{"formula": "CaZnSn", "sg": "P4/nmm", "xc": "r²SCAN", "volume [Å³ per atom]": 25, "measured": "CaZnSn (P63mc): volume = 23.86 Å³/atom (diffraction)"}
{"formula": "Be3Zn3S5Se", "sg": "No. 156", "case": "(0001) plane strained biaxially by -2%", "xc": "r²SCAN", "volume [Å³ per atom]": 17}
{"formula": "Ca2RuN2", "sg": "I4/mmm", "xc": "MS-B86bl", "volume [Å³ per atom]": 17}
{"formula": "ordered Hg0.75Zn0.25Se0.5Te0.5", "sg": "No. 25", "xc": "AM05", "volume [Å³ per atom]": 30}
{"formula": "barium lanthanum ruthenium oxide (Ba2LaRuO6)", "sg": "No. 148", "case": "uniaxial strain ∥ [0001]: +2%", "xc": "PET-OMat-S+D3(BJ) (machine-learned potential)", "remark": "not the ground state", "volume [Å³ per atom]": 16, "measured": "unstrained Ba2LaRuO6 (P-1): volume = 15.59 Å³/atom (diffraction)"}
{"formula": "V4ZnC2S", "sg": "No. 187", "xc": "r²SCAN", "volume [Å³ per atom]": 12}
{"formula": "cesium lithium cadmium oxide (CsLiCdO2)", "sg": "No. 12", "xc": "GGA-PBEsol", "volume [Å³ per atom]": 17}
{"formula": "Hf2Mo3VC6", "sg": "P3m1", "xc": "PET-OMAD-S (machine-learned potential)", "volume [Å³ per atom]": 11}
{"formula": "ZrNbMoCu intermetallic", "sg": "No. 216", "xc": "optB88-vdW", "volume [Å³ per atom]": 17}
{"formula": "lanthanum cobalt germanide (LaCoGe3)", "sg": "No. 107", "xc": "HSE", "volume [Å³ per atom]": 18, "measured": "volume = 18.67 Å³/atom (diffraction)"}
{"formula": "Pt2Pd2Mg intermetallic", "sg": "No. 71", "xc": "r²SCAN", "volume [Å³ per atom]": 15}
{"formula": "yttrium selenide (Y2Se3)", "sg": "No. 70", "xc": "HSE", "volume [Å³ per atom]": 29}